TaNbC2 (space group P-6m2), -0.8% biaxial strain in the (0001) plane by GGA-PBE -> DOS within ~0.2 eV of EF 0.409 states/eV per atom, mean Fermi velocity ⟨vF⟩ 6.384 10⁵ m/s
SiSeH2 (space group P4/mmm, #123), on the lattice of SiTeH2 by WC -> DOS within ~0.2 eV of EF 0.444 states/eV per atom
Pb2TiRuO6 (space group Pmm2), +1.6% biaxial strain in the (001) plane by GGA-PBE (remark: doubtful: the k-mesh, or the interpolation on it, may be too coarse) -> DOS within ~0.2 eV of EF 0.362 states/eV per atom, spin polarization ratio near the Fermi energy 14.29 %
Ta2NbC2Si (space group I4mm) by GGA-PBE -> DOS within ~0.2 eV of EF 0.277 states/eV per atom
Ti2P4Te (space group P-6m2), on the lattice of Ti2P4Se by PW91 -> DOS within ~0.2 eV of EF 0.510 states/eV per atom
titanium niobium nitride Ti2Nb3N5 (space group C2/m, #12), +1% uniaxial strain along [100] by optB88-vdW -> DOS within ~0.2 eV of EF 0.427 states/eV per atom
RuNi2Cu intermetallic (space group P-6m2, #187) by GGA-PBE -> DOS within ~0.2 eV of EF 1.115 states/eV per atom, mean Fermi velocity ⟨vF⟩ 3.106 10⁵ m/s, direction-averaged ωp 5.754 eV, ab-plane unscreened plasma frequency 5.875 eV, ωp ∥ c 5.504 eV, ρ × λ (directional average) 6.752 10⁻¹⁶ Ω m²
ordered NiGe0.25Si0.75 (space group R3, #146), -1.5% biaxial strain in the (0001) plane by GGA-PBE (remark: doubtful) -> DOS within ~0.2 eV of EF 0.355 states/eV per atom
Li3Zn intermetallic (space group I4/mmm, #139) by GGA-PBEsol -> DOS within ~0.2 eV of EF 0.390 states/eV per atom, mean Fermi velocity ⟨vF⟩ 8.225 10⁵ m/s
AlB2-type ScB2 (space group P6/mmm) by GGA-PBE -> DOS within ~0.2 eV of EF 0.311 states/eV per atom, mean Fermi velocity ⟨vF⟩ 5.972 10⁵ m/s
Nb3V3GaGe (space group R3) by r²SCAN -> DOS within ~0.2 eV of EF 1.445 states/eV per atom
fluorite-type CoSi2 (space group Fm-3m) by r²SCAN -> DOS within ~0.2 eV of EF 0.321 states/eV per atom, mean Fermi velocity ⟨vF⟩ 7.910 10⁵ m/s
hexagonal close-packed elemental ruthenium by vdW-DF-cx -> DOS within ~0.2 eV of EF 0.773 states/eV per atom, mean Fermi velocity ⟨vF⟩ 6.989 10⁵ m/s
ruthenium platinum iridium silicide Ru2PtIrSi4 (space group Pm, #6) by r²SCAN -> DOS within ~0.2 eV of EF 0.222 states/eV per atom
potassium hexachlorotantalate(IV) (space group Fm-3m, #225) by GGA-PBEsol -> DOS within ~0.2 eV of EF 0.692 states/eV per atom
tungsten niobium carbide WNbC2 (space group P4/mmm, #123), on the lattice of TaNbC2 by r²SCAN -> DOS within ~0.2 eV of EF 0.424 states/eV per atom, mean Fermi velocity ⟨vF⟩ 7.797 10⁵ m/s, Hill-averaged shear modulus GH 176.9 GPa, aggregate Young's modulus Y (VRH) 442.6 GPa, stiffness matrix element C11 510.4 GPa, stiffness matrix element C12 233.5 GPa
YPb3 intermetallic (space group Pm-3m, #221), at 10 GPa by GGA-PBEsol -> DOS within ~0.2 eV of EF 0.523 states/eV per atom, mean Fermi velocity ⟨vF⟩ 7.689 10⁵ m/s
MoRu intermetallic (space group Pm-3m, #221) by GGA-PBEsol -> DOS within ~0.2 eV of EF 2.265 states/eV per atom, mean Fermi velocity ⟨vF⟩ 3.170 10⁵ m/s, maximum local spin moment 0.002 μ_B
RhPt intermetallic (space group P4/mmm, #123) by PBEsol+SOC -> DOS within ~0.2 eV of EF 1.569 states/eV per atom
KMnP (space group P4/nmm), +1.5% biaxial strain in the (001) plane by LDA (remark: not the ground state) -> DOS within ~0.2 eV of EF 0.864 states/eV per atom, spin polarization ratio near the Fermi energy -52.59 %, maximum local spin moment 1.687 μ_B [expt.: unstrained KMnP (P4/nmm): ordered moment 3.96 μB (powder, for Mn, 12 K, neutron diffraction)]
hafnium tungsten nitride HfWN2 (space group P-6m2, #187) by GGA-PBEsol -> DOS within ~0.2 eV of EF 0.182 states/eV per atom, mean Fermi velocity ⟨vF⟩ 2.780 10⁵ m/s
orthorhombic tricopper germanide, +2.4% shear strain between [001] and [100] by GGA-PBEsol -> DOS within ~0.2 eV of EF 0.274 states/eV per atom, E(ε) − E(0) 1.249 meV atom⁻¹, shear stress 1.304 GPa
NbWCo6 intermetallic (space group P-6m2, #187), spins alternating (0001) planes by GGA-PBE (remark: doubtful) -> DOS within ~0.2 eV of EF 1.014 states/eV per atom
InBP2 (space group R3m, #160), +2% biaxial strain in the (0001) plane, other dimensions held by LDA -> DOS within ~0.2 eV of EF 0.053 states/eV per atom, E(ε) − E(0) 7.253 meV atom⁻¹, average in-plane stress (tensile positive) 3.342 GPa
ordered Zr0.4Ti0.6 (space group R-3m, #166) by revTPSS -> DOS within ~0.2 eV of EF 1.852 states/eV per atom
TaNb3V2C3 (space group Cm), +6.75% shear strain between [001] and [010] by GGA-PBE -> DOS within ~0.2 eV of EF 0.424 states/eV per atom
Cu3Li3PAs (space group P3m1, #156) by GGA-PBEsol -> DOS within ~0.2 eV of EF 0.067 states/eV per atom
MgAg intermetallic (space group R-3m, #166) by r2SCAN+rVV10 -> DOS within ~0.2 eV of EF 0.292 states/eV per atom, mean Fermi velocity ⟨vF⟩ 11.94 10⁵ m/s
Cu2InSn (space group P4/mmm) by GGA-PBEsol (remark: doubtful) -> DOS within ~0.2 eV of EF 0.373 states/eV per atom
titanium tungsten germanide Ti2WGe6 (space group C222, #21) by r²SCAN -> DOS within ~0.2 eV of EF 0.293 states/eV per atom
bcc elemental iron (space group Im-3m, #229), +4.5% biaxial strain in the (111) plane by GGA-PBEsol -> DOS within ~0.2 eV of EF 0.906 states/eV per atom, mean Fermi velocity ⟨vF⟩ 4.035 10⁵ m/s, maximum local spin moment 2.238 μ_B, average in-plane stress (tensile positive) 15.73 GPa [expt.: unstrained Fe (Im-3m): ordered moment 2.2 μB (for Fe, neutron scattering)]
AlCuAsI, 2D sheet, +1.2% biaxial strain in its plane by GGA-PBE -> DOS within ~0.2 eV of EF 0.534 states/eV per atom, E(ε) − E(0) 1.889 meV atom⁻¹, mean in-plane 2D stress (positive = tensile) 0.682 N/m